Computed values

At the HSE03 level, the (110) surface plane of indium antimonide (InSb) (d_slab = 14.1 Å) shows an electron affinity of 3.98 eV. In experiments on it, the electron affinity is 4.59 eV (single crystal, (110) face, photoelectric threshold minus gap). According to HSE06@PBE, an atomically thin sheet of MoSTe [R3m, No. 160] (1-layer) (remark: doubtful) has an electron affinity of 4.44 eV. According to PBEsol, beta-gallium oxide(100) [C2/m, No. 12] (d_slab = 11.9 Å) has an electron affinity of 4.87 eV. In experiments on it, the electron affinity is 4 eV (single crystal, (100) face, photoemission spectroscopy). At the PBEsol level, the (001) surface plane of silver carbonate (Ag2CO3) [P21/m, No. 11] (d_slab = 4.9 Å) shows an electron affinity of 4.34 eV. According to HSE06@PBE, Si3GeSn2(100) [Imm2, No. 44] (4.1-Å-thick slab passivated with hydrogen) has an electron affinity of 3.12 eV. According to PBE, the (010) surface plane of hafnium silicate (HfSiO4) [Cmmm, No. 65] (d_slab = 9.8 Å) has an electron affinity of 5.72 eV. At the PBE+D4 level, ordered InAs0.6Sb0.4(100) [I-4m2, No. 119] (d_slab = 6.7 Å) shows an electron affinity of 4.45 eV. At the HSEsol level, the (11-20) surface of Al3NPAs [P3m1] (3.7 Å film) shows an electron affinity of 3.64 eV. According to rev-vdW-DF2, the (100) surface of Si5C2Ge3 [I-4m2] (3.6 Å film) has an electron affinity of 4.45 eV. According to PBEsol, ordered Si0.5Ge0.25Sn0.25(11-20) [R3m, No. 160] (4.1-Å-thick slab passivated with hydrogen) has an electron affinity of 3.04 eV. At the WC level, GaAl2P3(11-20) [P3m1, No. 156] (d_slab = 9.7 Å) shows an electron affinity of 4.70 eV. According to r²SCAN+rVV10, an atomically thin sheet of ordered Sn0.25Ge0.75S0.5Se0.5 [Pm, No. 6] (1-layer) (remark: doubtful) has an electron affinity of 3.40 eV.